Simulation summary

TaNbN2 in Pm, No. 6, (001) biaxial strain, ε = +2%
functional: DFT-PBE
lattice parameter along the a axis: 6.031 Å
lattice parameter b: 2.949 Å
cell length c: 7.747 Å
density ρ: 11.13 g/cm³
mean nearest-neighbour (NN) spacing: 2.243 Å
minimum distance from Ta to its nearest neighbors: 2.225 Å

rock-salt tantalum monocarbide, pressure: 3 GPa
functional: DFT-PBEsol
lattice parameter along the a axis: 4.431 Å
density ρ: 14.73 g/cm³
mean nearest-neighbour (NN) spacing: 2.215 Å
minimum distance from Ta to any other atom: 2.215 Å
experiment: TaC (Fm-3m) at ambient pressure: density 14.48 g/cm³ (theoretical (fully dense)); TaC (NaCl type, Fm-3m) at ambient pressure: a = 4.454 Å (powder, 300 K, X-ray diffraction)

orthorhombic calcium titanium oxide in Pnma, No. 62, (001) biaxial strain, ε = +2%
functional: DFT (r2SCAN)
lattice parameter along the a axis: 5.570 Å
lattice parameter b: 7.792 Å
cell length c: 5.293 Å
density ρ: 3.930 g/cm³
mean nearest-neighbour (NN) spacing: 2.047 Å
minimum distance from Ti to its nearest neighbors: 1.962 Å
experiment: CaTiO3 (Pnma): a = 5.443 Å (single crystal, 295 K, single-crystal XRD, on the paper's own axes); unstrained CaTiO3 (perovskite, Pnma): density 4.03 g/cm³ (293 K)

Rb2Fe2Ge2O7 in Cm, No. 8
functional: PBE+U
lattice parameter along the a axis: 5.437 Å
lattice parameter b: 9.338 Å
cell length c: 7.002 Å
lattice angle β of the conventional cell: 91.30 degrees

IrNiGeSi in Pmn21
functional: DFT-PBEsol
lattice parameter along the a axis: 3.507 Å
lattice parameter b: 5.297 Å
cell length c: 5.934 Å
density ρ: 10.59 g/cm³
mean nearest-neighbour (NN) spacing: 2.382 Å
minimum distance from Ge to its nearest neighbors: 2.404 Å

orthorhombic zinc silicon nitride in Pna21, No. 33, -1.5% strain applied along the [100] axis
functional: DFT-PBEsol
lattice parameter along the a axis: 5.162 Å
lattice parameter b: 6.276 Å
cell length c: 5.038 Å
density ρ: 4.944 g/cm³
mean nearest-neighbour (NN) spacing: 1.812 Å
minimum distance from Zn to its nearest neighbors: 2.023 Å
experiment: ZnSiN2 (Pna21): a = 5.246, b = 6.28, c = 5.022 Å (powder XRD, on the paper's own axes)

Na3ScAs2 in Cmmm, No. 65, pressure: 2 GPa
functional: DFT-PBEsol
lattice parameter along the a axis: 8.366 Å
lattice parameter b: 11.00 Å
cell length c: 3.561 Å
density ρ: 2.673 g/cm³
mean nearest-neighbour (NN) spacing: 2.710 Å
minimum distance from Na to its nearest neighbors: 2.755 Å

Bi2Te2S in R-3m
functional: PBE+D3(BJ)
lattice parameter along the a axis: 4.247 Å
cell length c: 29.39 Å
density ρ: 7.651 g/cm³
mean nearest-neighbour (NN) spacing: 3.010 Å
minimum distance from Te to its nearest neighbors: 3.039 Å
maximum distance from Te to its first-shell neighbors: 3.039 Å
experiment: a = 4.238, c = 29.589 Å (tetradymite), density 7550 kg/m³ (tetradymite)

Li4MoCrO8 in Amm2, No. 38
functional: DFT-PBEsol
lattice parameter along the a axis: 6.300 Å
lattice parameter b: 5.807 Å
cell length c: 8.542 Å
density ρ: 3.227 g/cm³
mean nearest-neighbour (NN) spacing: 1.782 Å
minimum distance from O to its nearest neighbors: 1.644 Å

Ge2SbGaTe5 in P3m1, No. 156
functional: rev-vdW-DF2
lattice parameter along the a axis: 4.195 Å
cell length c: 16.77 Å
density ρ: 6.333 g/cm³
mean nearest-neighbour (NN) spacing: 2.928 Å

TaWS4, sheet, +0.75% uniaxial strain in its plane, at right angles to a shortest lattice vector
functional: DFT-PBEsol
lattice parameter along the a axis: 3.226 Å
lattice parameter b: 5.656 Å
mean nearest-neighbour (NN) spacing: 2.418 Å
thickness d from the bottommost to the topmost atom: 3.120 Å
minimum distance from W to its nearest neighbors: 2.413 Å
maximum distance from W to its first-shell neighbors: 2.415 Å

Gd2Mn12As7 in P-6, No. 174
functional: PBE+U
lattice parameter along the a axis: 9.906 Å
cell length c: 3.658 Å